We ran mBEEF on LiSe (Immm, no. 71) (remark: doubtful: it includes the strain energy of another functional's geometry) and found that its formation enthalpy is -0.95 eV atom⁻¹. We ran DFT-PBEsol on K$_2$NaAgO$_2$ (P$\bar{4}$m2, no. 115) (remark: doubtful) and found that its orientationally averaged electronic relative permittivity ε$_r$,∞ is 4.710 and its static refractive index n(0) averaged over directions is 2.170. We ran DFT-r2SCAN on MnAl$_2$Si (P6$_3$/mmc, no. 194) and found that its atomic volume is 13.6 Å^3/atom. We ran DFT-r2SCAN on hawleyite (cadmium monosulfide) (uniaxial [001] strain of +1%, laterally clamped) and found that its E$_{strain}$ is 0.375 meV atom⁻¹ and its axial stress under uniaxial loading (tensile positive) is 0.739 GPa. We ran DFT-PBEsol on ordered PbSe$_{0.8}$Te$_{0.2}$ (R$\bar{3}$m, no. 166) (-2% equibiaxial strain in (0001)) and found that its calculated band-gap energy is 0.00 eV. We ran DFT-PBEsol on AgCuIn$_2$Bi$_2$ (F222, no. 22) and found that its atomic volume is 22.9 Å^3/atom. When ScMoV$_4$ (F$\bar{4}$3m, no. 216) is calculated with PBEsol+DMFT, the largest long-lived d-shell local moment in the paramagnetic state is 0.361 μ_B, the maximum instantaneous local moment of a d shell is 1.931 μ_B and the mass enhancement m*/m is 1.252. We ran vdW-DF2 on TiCo$_2$ZnGe$_2$ (P$\bar{3}$m1, no. 164) and found that its formation enthalpy is -0.08 eV atom⁻¹. We ran DFT-r2SCAN on ordered Ga$_{0.5}$Al$_{0.5}$N (C2/m, no. 12) and found that its atomic volume is 10.4 Å^3/atom. When WS (P-6m2) is calculated with DFT-PBEsol, the atomic volume is 14.1 Å^3/atom. We ran DFT-r2SCAN on Nb4GeC2Sb (P-6m2) and found that its phonon-induced electrical resistivity parallel to the basal plane at 300 K is 39.92 μΩ·cm, its c-axis ρ$_e$-ph at 300 K is 31.68 μΩ·cm, its electron-phonon coupling constant λ is 0.749 and its electronic mean free path at T = 300 K is 3.920 nm. Experimentally, CsMgCl3 (P63/mmc) at ambient pressure has a band gap of 8.5 eV. When cubic perovskite CsMgCl3 (Pm-3m) (at 2 GPa) is calculated with TASK, the calculated band-gap energy is 7.20 eV.